Simulation summary

BaLaZn₂Si₂ [P-3m1], (0001) in-plane biaxial strain of -2%
functional: r2SCAN+D3(BJ)-ATM+SOC
volume: 23.6 Å³ per atom

Hg₅S₂SeTe₂ [C2/m]
functional: GGA-PBEsol
volume: 23.6 Å³ per atom

YGaAl₃N₅ [Imm2], (100) in-plane biaxial strain of +0.5%
functional: GGA-PBEsol
volume: 12.0 Å³ per atom

L10 NiFe
functional: EAM (force field)
volume: 10.3 Å³ per atom
measured: volume = 11.49 Å³/atom (diffraction)

Ti₂WNbC₄ [P4mm]
functional: OFR2
volume: 10.4 Å³ per atom

Ba₂PtAu [Amm2], P = 3 GPa
functional: HSE
volume: 29.8 Å³ per atom

ZnPd2Si2 [C2/m]
functional: GGA-PBEsol
volume: 15.7 Å³ per atom

Ba₂Sr₂Bi₂O [I4/mmm]
functional: HSE12+SOC
volume: 34.9 Å³ per atom

Sr₄BiTeSBr [I-4m2]
functional: GGA-PBEsol
volume: 33.5 Å³ per atom

WPt₂In [P4/mmm]
functional: LDA
volume: 15.9 Å³ per atom

TiS₂ [P4₂/mnm], P = 6 GPa
functional: r²SCAN
volume: 18.5 Å³ per atom
measured: TiS2 (C2/m) at ambient pressure: volume = 39.12 Å³/atom (diffraction)

CsCaCO₃F [P-6m2]
functional: r²SCAN
volume: 16.2 Å³ per atom
measured: CsCaCO3F (P-62m): volume = 16.19 Å³/atom (293 K, diffraction)

V₂SbS [R3m]
functional: OFR2
volume: 16.1 Å³ per atom

TiZn₂ [P-3m1]
functional: r2SCAN+SOC
volume: 14.7 Å³ per atom
measured: TiZn2 (P63/mmc): volume = 15.19 Å³/atom (diffraction)

Y2Au2Sn [Immm]
functional: r2SCAN+rVV10
volume: 23.3 Å³ per atom

Be₃CdTe₄ [P-43m]
functional: GGA-PBEsol
volume: 24.9 Å³ per atom